Task: estimate the SCAN0 result for chalcopyrite copper gallium disulfide (-1% strain applied along the [110] axis).
Answer: calculated band gap 3.10 eV
In experiments on unstrained CuGaS2 (chalcopyrite, I-42d), the band gap is 2.43 eV.

Task: estimate the r²SCAN result for MgB2Se4 (I4/m, No. 87).
Answer: elastic Debye temperature 292.4 K

Task: estimate the r²SCAN+D3(BJ) result for In2Ga4SeS5 (Cm) (+3.6% shear strain between [010] and [100]).
Answer: hole mass (harmonic mean over directions) 0.401 m_e, energy relative to the unstrained cell 1.631 meV/atom and shear stress 0.607 GPa

Task: estimate the PET-OMat-S (machine-learned potential) result for Ag3TaSeTe3 (R3m, No. 160) (remark: without LO-TO splitting).
Answer: highest zone-center phonon 262 cm-1